{"formula": "LiZnP", "sg": "F-43m", "case": "at 12 GPa", "xc": "GW (G0W0 from PBE)", "calculated bandgap energy [eV]": 1.68, "measured": "LiZnP (F-43m) at ambient pressure: band gap = 2.04 eV (direct)"}
{"formula": "zincblende ZnSe", "sg": "F-43m, no. 216", "case": "+1.5% biaxial strain in the (001) plane", "xc": "HSE06@PBE", "calculated bandgap energy [eV]": 2.23, "measured": "unstrained ZnSe (zincblende, F-43m): band gap = 2.67 eV"}
{"formula": "GaBP2", "sg": "P-4m2, no. 115", "case": "at 3 GPa", "xc": "GW (G0W0 from PBE)", "calculated bandgap energy [eV]": 1.03}
{"formula": "matlockite (PbFCl)", "sg": "P4/nmm", "xc": "HSE06@PBE", "calculated bandgap energy [eV]": 4.43, "measured": "optical gap = 4.59 eV (single crystal, transmission edge)"}
{"formula": "InAl2As3", "sg": "P3m1, no. 156", "xc": "HSE06@PBE", "calculated bandgap energy [eV]": 1.58}
{"formula": "wurtzite ZnO", "xc": "HSE06@PBE", "calculated bandgap energy [eV]": 2.59, "measured": "band gap = 3.3 eV (hexagonal)"}
{"formula": "zincblende BAs", "case": "-1.6% biaxial strain in the (111) plane", "xc": "GFN1-xTB (tight binding)", "calculated bandgap energy [eV]": 1.11, "measured": "unstrained BAs (zincblende, F-43m): band gap = 1.83 eV (single crystal, UV-Vis transmission)"}
{"formula": "zincblende ZnS", "case": "+2% uniaxial strain along [110], other dimensions held", "xc": "DFT-r2SCAN", "calculated bandgap energy [eV]": 2.58, "measured": "unstrained ZnS (cubic, F-43m): band gap = 3.8 eV (single crystal)"}
{"formula": "3R-CaSi2", "sg": "R-3m, no. 166", "case": "+1.2% uniaxial strain along [1-100]", "xc": "DFT-PBE", "calculated bandgap energy [eV]": 0.00, "measured": "unstrained CaSi2 (3-layer polytype, R-3m): band gap = 0 eV (metallic, no gap)"}
{"formula": "half-Heusler HfNiSn", "sg": "F-43m", "xc": "GW (G0W0 from PBE)", "calculated bandgap energy [eV]": 0.94, "measured": "band gap = 0.22 eV (half-Heusler, approximate, undoped)"}
{"formula": "ordered Mg0.5Cd0.5S", "sg": "P3m1, no. 156", "xc": "HSE06@PBE", "calculated bandgap energy [eV]": 2.97}
{"formula": "Au2S", "sg": "Pn-3m, no. 224", "case": "+2% biaxial strain in the (001) plane, other dimensions held", "xc": "TPSS", "calculated bandgap energy [eV]": 1.95}
{"formula": "InAl2N3", "sg": "P3m1, no. 156", "xc": "GW (G0W0 from PBE)", "calculated bandgap energy [eV]": 2.24}
{"formula": "3C-SiC", "sg": "F-43m, no. 216", "case": "-2% uniaxial strain along [110]", "xc": "GW (G0W0 from PBE)", "calculated bandgap energy [eV]": 2.01, "measured": "unstrained SiC (β (cubic, 3C), F-43m): band gap = 2.3 eV"}
{"formula": "LiAgSb2", "sg": "P4/nmm, no. 129", "xc": "LAK", "calculated bandgap energy [eV]": 0.00}
{"formula": "ordered Si0.5Ge0.5", "sg": "P-3m1, no. 164", "xc": "DFT-PBE", "remark": "doubtful: the gap is so narrow that the bands may be crossed or inverted", "calculated bandgap energy [eV]": 0.13, "measured": "Si0.5Ge0.5 (alloy, amorphous): optical gap = 1.45 eV (film, hydrogenated a-Si,Ge:H, about 50 at.% Ge, glow discharge, Tauc plot)"}
{"formula": "LaSCl", "sg": "P4/nmm, no. 129", "xc": "HSE06@PBE", "calculated bandgap energy [eV]": 2.06}
{"formula": "GaAl2PSb2", "sg": "Cm, no. 8", "xc": "HSE06@PBE", "calculated bandgap energy [eV]": 1.32}
{"formula": "LuTiRu2", "sg": "Fm-3m, no. 225", "xc": "DFT-PBEsol", "calculated bandgap energy [eV]": 0.00}
{"formula": "cubic SrF2", "sg": "Fm-3m, no. 225", "xc": "PW91", "calculated bandgap energy [eV]": 7.08}
{"formula": "Li2CN2", "sg": "I4/mmm", "case": "+1.8% shear strain between [100] and [001]", "xc": "GW (G0W0 from PBE)", "remark": "doubtful: the step to a band edge, which was taken from another method's bands, may not hold here", "calculated bandgap energy [eV]": 5.91}
{"formula": "tetragonal PbTiO3", "sg": "P4mm, no. 99", "case": "+2.4% biaxial strain in the (001) plane, other dimensions held", "xc": "GW (G0W0 from PBE)", "calculated bandgap energy [eV]": 3.54}
{"formula": "γ-TiAl", "sg": "P4/mmm", "case": "+1.5% biaxial strain in the (001) plane", "xc": "revPBE", "calculated bandgap energy [eV]": 0.00, "measured": "unstrained TiAl (phase not stated): band gap = 0 eV (metallic, no gap)"}
{"formula": "HfTaCN", "sg": "P3m1, no. 156", "xc": "DFT-PBE", "calculated bandgap energy [eV]": 0.00}
{"formula": "rocksalt NaBr", "sg": "Fm-3m, no. 225", "case": "+1% uniaxial strain along [001]", "xc": "DFT-PBEsol", "calculated bandgap energy [eV]": 4.05, "measured": "unstrained NaBr (NaCl structure, Fm-3m): band gap = 7.5 eV (approximate value)"}
{"formula": "ordered CuBr0.25Cl0.75", "sg": "P-43m, no. 215", "xc": "PBE+SOC", "calculated bandgap energy [eV]": 1.05}
{"formula": "β-NaN3", "xc": "DFT (LDA)", "calculated bandgap energy [eV]": 3.78}
{"formula": "cubic TaC", "case": "+1% biaxial strain in the (001) plane", "xc": "DFT-r2SCAN", "calculated bandgap energy [eV]": 0.00}
{"formula": "Nb3Os", "sg": "Pm-3n", "case": "on the lattice of Mo3Os", "xc": "WC", "calculated bandgap energy [eV]": 0.00, "measured": "unstrained Nb3Os (A15, Pm-3n): band gap = 0 eV (a metal, no gap)"}
{"formula": "Na2Te", "sg": "Fm-3m", "xc": "HSE06@PBE", "calculated bandgap energy [eV]": 2.82}
{"formula": "NaTaN2", "sg": "R-3m, no. 166", "case": "-2.4% biaxial strain in the (11-20) plane, other dimensions held", "xc": "rev-vdW-DF2", "calculated bandgap energy [eV]": 1.27}
{"formula": "antifluorite Na2Se", "case": "+1% biaxial strain in the (111) plane", "xc": "DFT-PBEsol", "calculated bandgap energy [eV]": 1.94}